Calculated properties

Formula; Space group; Functional; Result; measured
GdRh2Si2; I4/mmm; PBEsol; "lattice parameter a 4.023 Å; lattice parameter c 9.967 Å"; a = 4.042, c = 9.986 Å (ThCr2Si2-type tetragonal, powder X-ray diffraction)
S4Tm2Zn; No. 62; r2SCAN+D4; heat of formation -2.00 eV atom⁻¹; -